Computed values

trigonal MnFe2Ni9 in P-3m1, no. 164 (+4.5% biaxial strain parallel to (0001)) was studied in RPBE, where its total magnetic moment per atom equals 1.27 μB/atom. Within PBEsol, trigonal CoAuCu in P3m1, no. 156 (external pressure of 2.5 GPa) is found to have a total magnetic moment per atom of 0.00 μB/atom. cubic CoFe2O4 in F-43m, no. 216 was studied in PBEsol, where its total magnetic moment per atom equals 1.10 μB/atom. In the lab, CoFe2O4 (spinel, Fd-3m) shows a saturation moment per atom of 0.529 μB. Within PBE, tetragonal CsMnAs in P4/nmm, no. 129 is found to have a total magnetic moment per atom of 0.00 μB/atom. Within PBEsol, rhombohedral LiMnF3 in R-3, no. 148 (-1.5% biaxial strain parallel to (11-20)) is found to have a total magnetic moment per atom of 0.00 μB/atom. NaMnAs in P4/nmm (+2.4% biaxial strain in the (110) plane, other dimensions held) was studied in LDA, where its total magnetic moment per atom equals 0.00 μB/atom. L10 CoPt in P4/mmm was studied in PBEsol, where its total magnetic moment per atom equals 1.14 μB/atom. Measurements on it find a net moment of 1.2 μB/atom. monoclinic Fe2GaP in P21, no. 4 (+4.5% biaxial strain parallel to (001)) was studied in PBE, where its total magnetic moment per atom equals 0.49 μB/atom. A sheet of MnBi2S4 was studied in HSE06, where its total magnetic moment per atom equals 0.71 μB/atom. tetragonal Hf10VSb5 in I422, no. 97 was studied in PBE, where its total magnetic moment per atom equals 0.00 μB/atom. orthorhombic HfVO4 in Pmn21, no. 31 was studied in PBE, where its total magnetic moment per atom equals 0.17 μB/atom. cubic EuAu2Sn in Fm-3m, no. 225 (+1.2% biaxial strain parallel to (110)) was studied in PBEsol, where its total magnetic moment per atom equals 1.70 μB/atom. monoclinic Li4Mn3AlO8 in C2, no. 5 was studied in PBE+U, where its total magnetic moment per atom equals 0.25 μB/atom. orthorhombic CoFe2 in Cmmm, no. 65 was studied in LDA, where its total magnetic moment per atom equals 2.17 μB/atom. Within PBE, CrNbN2 in P3m1 is found to have a total magnetic moment per atom of 0.35 μB/atom. Within PBEsol, hexagonal ScV3As5 in P-62m, no. 189 (external pressure of 4 GPa) is found to have a total magnetic moment per atom of 0.25 μB/atom.